## monoclinic NiPtSi₂ in P2₁, monoclinic, +1% biaxial strain in the (001) plane
CHGNet 0.3.0 (machine-learned potential) results
volume: 14 Å³ per atom

## trigonal ordered Sn₀.₃₇₅Ge₀.₆₂₅ in P3m1, trigonal
PET-OMat-S+D3(BJ) (machine-learned potential) results
volume: 28 Å³ per atom

## rhombohedral Al₂NP in R3m, rhombohedral, +3% biaxial strain in the (0001) plane
DFT (PBEsol) results
volume: 16 Å³ per atom

## ZnSnSb2 in I-42d
DFT (PBEsol) results
volume: 31 Å³ per atom

## trigonal CMnSV in P3m1, trigonal, -1.2% biaxial strain in the (0001) plane
DFT (PBEsol) results
volume: 10 Å³ per atom

## monoclinic Al₂AsGa₂Sb₃ in Pm, monoclinic
PET-OMat-S (machine-learned potential) results
volume: 28 Å³ per atom

## MgSiN2 in R3m
PBEsol+D3(BJ) results
volume: 11 Å³ per atom

## tetragonal zircon BiO₄V
MACE-MPA-0 (machine-learned potential) results
volume: 15 Å³ per atom
measured: volume 14.63 Å³/atom (diffraction)